DFT results

Crystal; Symmetry; Case; Method; Remark; Atomic volume [Å3/atom]; measured
CaSnN2; Pmmn; -; PBEsol; -; 15.2; -
Au2 Ba3 P4 Zn2; P-3m1, No. 164; at p = 8 GPa; r²SCAN; -; 22.0; -
W2MoSe6; P-6m2; +1.5% biaxial strain in the (0001) plane; PET-MAD-S 1.6+D3(BJ) (machine-learned potential); -; 21.8; -
Al1 In1 S6 W1; P-31c, No. 163; -; r²SCAN; -; 20.1; -
MgSn2Se3; Immm; -; r²SCAN; -; 25.3; -
TiMo2TaS8; P-6m2; +0.8% uniaxial strain along [1-100]; r²SCAN+D3(BJ); -; 18.6; -
Al2 Mn1 O6 Pb1; R3, No. 146; -; PBEsol; not the ground state; 10.2; -
Fe1 Ti2 V3; R-3m, No. 166; -; TM; -; 14.0; -
Li1 Pd2 Sc1; Fm-3m, No. 225; -; AM05; -; 15.4; -
Au1 In5 Sc1; P4/mmm, No. 123; -; PET-OMAD-S (machine-learned potential); -; 22.8; -
HfAl8; I4/mmm; -; PBEsol; -; 16.7; -
As6 Ga7 Sb1; R3m, No. 160; +2% biaxial strain parallel to (0001); PBEsol; -; 24.2; -
Ni2 Rh3; R-3m, No. 166; -; r²SCAN; -; 12.7; -
Al5 As3 Ga2 P4; R3m, No. 160; -; HSE06; -; 21.4; -
Au4 Ti1; I4/m, No. 87; uniaxial [100] strain of +0.5%; PET-OMAD-S (machine-learned potential); -; 16.5; -
Ag2 Be1 Se4 Sn1; I-42m, No. 121; +1% biaxial strain parallel to (001); PET-MAD-S 1.6 (machine-learned potential); -; 24.7; -
Mg4ScAg5; P4/mmm; -; TM; -; 18.1; -
CrRh6Pt; P4/mmm; -; r²SCAN; -; 13.8; -
C3 Ge2 Si2 Sn1; P1, No. 1; +1.2% biaxial strain parallel to (001); N12; -; 14.1; -
Ba1 O6 Sr1 Zr2; Imm2, No. 44; -; rSCAN; -; 14.4; -
La1 Na1 O6 Ti2; P4/mmm, No. 123; at p = 10 GPa; PBEsol; -; 11.0; -
As1 La1 S4; I4_1/a, No. 88; -; r²SCAN; -; 23.7; -
Ag; Fm-3m; -0.75% biaxial strain in the (110) plane; HSE06; -; 17.7; unstrained Ag (Fm-3m): volume 17.05 Å³/atom (293 K, diffraction)
At1 In1; Fm-3m, No. 225; -; PET-MAD-S 1.6 (machine-learned potential); -; 43.1; -